optB88-vdW predicts that beta-dimagnesium silicide (remark: without LO-TO splitting) has a highest optical phonon frequency at Γ of 270 cm^-1. Measurements on it find a highest zone-centre phonon of 266.9 cm⁻¹ (300 K, infrared-active TO mode). QSGW with the vertex gives Br₉Rb₃Sb₂ (P3̄m1) (after r2SCAN+rVV10 structural relaxation) a calculated bandgap energy of 3.43 eV. As measured, it has an optical gap of 2.48 eV. DFT (PBEsol) predicts that neodymium hexaboride (Pm3̄m) has a ΔHf of -0.47 eV atom⁻¹. As measured, it has a formation enthalpy of -327 kJ/mol (at 298 K). r2SCAN+U predicts that manganese tungsten oxide (P2/c) (remark: in its own antiferromagnetic order) has a total magnetic moment per atom of 0.00 μB/atom.